We ran PBE on alpha-CsCl [Pm-3m] and found that its longitudinal speed of sound in a polycrystal is 3.001 km/s, its transverse speed of sound in a polycrystal is 1.615 km/s and its elastic Debye temperature is 164.1 K. Experiment gives it a longitudinal speed of sound of 2.809 km/s (CsCl type, 298 K, Hill average from single-crystal constants, ultrasonic pulse), a transverse speed of sound of 1.576 km/s (CsCl type, 293 K, Hill average from single-crystal constants, ultrasonic pulse) and a Debye temperature of 174 K (CsCl type, calorimetric). We ran PBEsol on wurtzite CdSe (at 3 GPa) and found that its hole mass (harmonic mean over directions) is 0.179 m_e. In experiments on CdSe (P63mc) at ambient pressure, the hole mass is 0.6 m_e. When NaInSe2 [R-3m] (+1.2% biaxial strain in the (0001) plane) is calculated with PBEsol, the bulk modulus is 39 GPa. When beta-PbO2 [P42/mnm] is calculated with PET-OMAD-S (machine-learned potential), the volume is 14.3 Å³ per atom. When it is measured, the volume is 13.87 Å³/atom (diffraction).